Calculations on Cd<sub>2</sub>SeTe (P3m1) with PET-MAD-S 1.6 (machine-learned potential) yield a minimum optical phonon frequency ω<sub>min</sub> at the Γ point (imaginary modes negative) of 30.56 cm-1.
Calculations on Mg<sub>3</sub>O<sub>2</sub>S (P-3m1) with SevenNet-0 (machine-learned potential) yield a minimum optical phonon frequency ω<sub>min</sub> at the Γ point (imaginary modes negative) of 145.5 cm-1.
In experiments on CeO2 (Fm-3m), the electronic permittivity is 5.31 (single crystal, transmissivity and reflectivity) and the refractive index is 2.2 (fluorite, infrared). With DFT (PBE), we obtain for ceria (CeO2) (Fm-3m) a minimum optical phonon frequency ω<sub>min</sub> at the Γ point (imaginary modes negative) of 256.4 cm-1, a mean clamped-ion dielectric constant of 7.957, a n<sub>avg</sub> (long-wavelength limit, mean over directions) of 2.821 and a double refraction (n<sub>e</sub> − n<sub>o</sub>) of 0.000.
Calculations on Ruddlesden–Popper Li<sub>2</sub>SrTa<sub>2</sub>O<sub>7</sub> (I4/mmm) (biaxially strained by +1.2% in the (001) plane) with SevenNet-l3i5 (machine-learned potential) yield a minimum optical phonon frequency ω<sub>min</sub> at the Γ point (imaginary modes negative) of 55.89 cm-1.
With DFT (PBE), we obtain for ScRuGe<sub>2</sub> (Fm-3m) a minimum optical phonon frequency ω<sub>min</sub> at the Γ point (imaginary modes negative) of 87.19 cm-1.
Measurements on SrTiO3 (Pm-3m) find an electronic permittivity of 5.8 (powder, infrared reflectivity fit). Measurements on SrTiO3 (cubic, Pm-3m) find a refractive index of 2.38 (at 656.3 nm). Measurements on SrTiO3 (phase not stated) find a size of the birefringence of 0.0024 (single crystal, fully 18O-substituted, approximate low-temperature maximum, under 1.40 kV/cm along [110], rotating analyzer). Calculations on SrTiO3 (P4mm) with RPBE+U yield a minimum optical phonon frequency ω<sub>min</sub> at the Γ point (imaginary modes negative) of -71.19 cm-1, a mean clamped-ion dielectric constant of 5.631, a n<sub>avg</sub> (long-wavelength limit, mean over directions) of 2.373 and a double refraction (n<sub>e</sub> − n<sub>o</sub>) of -0.013.
Calculations on Li<sub>2</sub>BaTa<sub>2</sub>O<sub>7</sub> (I4/mmm) with DFT (PBEsol) yield a minimum optical phonon frequency ω<sub>min</sub> at the Γ point (imaginary modes negative) of 72.74 cm-1, a mean clamped-ion dielectric constant of 4.847, a n<sub>avg</sub> (long-wavelength limit, mean over directions) of 2.202 and a double refraction (n<sub>e</sub> − n<sub>o</sub>) of -0.126.
With DFT (PBEsol), we obtain for Sc<sub>3</sub>AlN<sub>4</sub> (P4/mmm) (under uniaxial strain of -2.4% in the [110] direction) (remark: doubtful) a minimum optical phonon frequency ω<sub>min</sub> at the Γ point (imaginary modes negative) of -199.6 cm-1.
Calculations on a 2D sheet of MoReS<sub>4</sub> (biaxial in-plane strain ε = -1.6%) with DFT (PBE) yield a minimum optical phonon frequency ω<sub>min</sub> at the Γ point (imaginary modes negative) of 114.6 cm-1.
With PBEsol+D3(BJ), we obtain for Ca<sub>2</sub>ZnAs<sub>2</sub> (I4/mmm) a minimum optical phonon frequency ω<sub>min</sub> at the Γ point (imaginary modes negative) of 20.27 cm-1.
Calculations on Al3InAs4 (P-43m) with r2SCAN+D4 yield a minimum optical phonon frequency ω<sub>min</sub> at the Γ point (imaginary modes negative) of 74.92 cm-1.
Calculations on HfTiSe4 (P-4m2) with DFT (PBE) yield a minimum optical phonon frequency ω<sub>min</sub> at the Γ point (imaginary modes negative) of -87.42 cm-1.
With PET-OMAD-S (machine-learned potential), we obtain for SnGeSi<sub>14</sub> (P-42m) a minimum optical phonon frequency ω<sub>min</sub> at the Γ point (imaginary modes negative) of 75.76 cm-1.
In experiments on unstrained MgSe (phase not stated), the refractive index is 2.42 (at 589 nm). In experiments on unstrained MgSe (rock salt, Fm-3m), the electronic permittivity is 5.9. With DFT (PBEsol), we obtain for wurtzite magnesium selenide (under +1.8% shear between [0001] and [11-20]) a minimum optical phonon frequency ω<sub>min</sub> at the Γ point (imaginary modes negative) of 53.76 cm-1, a mean clamped-ion dielectric constant of 4.726 and a n<sub>avg</sub> (long-wavelength limit, mean over directions) of 2.174.
With DFT (PBEsol), we obtain for LiBaAs (P-6m2) (biaxially strained by -2.4% in the (0001) plane) a minimum optical phonon frequency ω<sub>min</sub> at the Γ point (imaginary modes negative) of 83.72 cm-1.
With DFT (PBE), we obtain for YAgO<sub>2</sub> (P6<sub>3</sub>/mmc) (biaxially strained by +3.6% in the (0001) plane) a minimum optical phonon frequency ω<sub>min</sub> at the Γ point (imaginary modes negative) of 31.27 cm-1, a mean clamped-ion dielectric constant of 4.835, a n<sub>avg</sub> (long-wavelength limit, mean over directions) of 2.199 and a double refraction (n<sub>e</sub> − n<sub>o</sub>) of -0.059.
Calculations on MoCu (P4/mmm) with PET-OMAD-S (machine-learned potential) yield a minimum optical phonon frequency ω<sub>min</sub> at the Γ point (imaginary modes negative) of 153.8 cm-1.
Calculations on InB<sub>3</sub>Al<sub>2</sub>N<sub>6</sub> (Cm) with PET-MAD-S 1.6 (machine-learned potential) yield a minimum optical phonon frequency ω<sub>min</sub> at the Γ point (imaginary modes negative) of 133.9 cm-1.
With DFT (PBE), we obtain for delta′-niobium nitride (P6<sub>3</sub>/mmc) (under uniaxial strain of +3% in the [0001] direction) a minimum optical phonon frequency ω<sub>min</sub> at the Γ point (imaginary modes negative) of 164.9 cm-1.
With GFN1-xTB (tight binding), we obtain for Sn<sub>2</sub>GeSi (P-4m2) (+1% biaxial strain in (001), no Poisson relaxation) a minimum optical phonon frequency ω<sub>min</sub> at the Γ point (imaginary modes negative) of 30.49 cm-1.
Calculations on SiGe<sub>3</sub> (P-4m2) (biaxially strained by +3.6% in the (001) plane) with SevenNet-l3i5 (machine-learned potential) yield a minimum optical phonon frequency ω<sub>min</sub> at the Γ point (imaginary modes negative) of 103.0 cm-1.
Calculations on AlGaP<sub>2</sub> (P-4m2) (ε = -2.25% along [110], all other strain components zero) with PET-OMAD-S (machine-learned potential) yield a minimum optical phonon frequency ω<sub>min</sub> at the Γ point (imaginary modes negative) of 104.2 cm-1.
With PET-OMat-S (machine-learned potential), we obtain for HfWO5 (Amm2) a minimum optical phonon frequency ω<sub>min</sub> at the Γ point (imaginary modes negative) of -31.35 cm-1.
Calculations on Al<sub>2</sub>PAs (P3m1) (constrained to the Ga<sub>2</sub>PAs lattice) with DFT (PBE) yield a minimum optical phonon frequency ω<sub>min</sub> at the Γ point (imaginary modes negative) of 88.29 cm-1 and a mean clamped-ion dielectric constant of 8.826.
Calculations on CuAu-ordered Ga<sub>2</sub>SbAs (under +3.38% shear between [110] and [001]) with PET-MAD-S 1.6 (machine-learned potential) yield a minimum optical phonon frequency ω<sub>min</sub> at the Γ point (imaginary modes negative) of 71.96 cm-1.
Calculations on Mg<sub>2</sub>Sn<sub>2</sub>HfO<sub>8</sub> (C2/m) with MACE-MPA-0 (machine-learned potential) yield a minimum optical phonon frequency ω<sub>min</sub> at the Γ point (imaginary modes negative) of 57.95 cm-1.
Calculations on TiWO<sub>5</sub> (Pm) with PET-OMat-S (machine-learned potential) yield a minimum optical phonon frequency ω<sub>min</sub> at the Γ point (imaginary modes negative) of -362.9 cm-1.
Calculations on MgZnO<sub>2</sub> (P3m1) (under +4.5% shear between [1-100] and [11-20]) with DFT-LDA (remark: doubtful) yield a minimum optical phonon frequency ω<sub>min</sub> at the Γ point (imaginary modes negative) of 123.3 cm-1.
Calculations on zinc-blende InP (F-43m) (-4.5% biaxial strain in the (001) plane, other dimensions held) with DFT (PBE) yield a minimum optical phonon frequency ω<sub>min</sub> at the Γ point (imaginary modes negative) of 316.2 cm-1.
Calculations on CsAlOS (Pmm2) with MACE-MPA-0 (machine-learned potential) yield a minimum optical phonon frequency ω<sub>min</sub> at the Γ point (imaginary modes negative) of 37.28 cm-1.
Calculations on Cd<sub>2</sub>MgWO<sub>6</sub> (I4/m) with PET-MAD-S 1.6 (machine-learned potential) yield a minimum optical phonon frequency ω<sub>min</sub> at the Γ point (imaginary modes negative) of -189.8 cm-1.
Calculations on TiTaC<sub>2</sub> (P4/mmm) with revPBE yield a minimum optical phonon frequency ω<sub>min</sub> at the Γ point (imaginary modes negative) of 233.9 cm-1.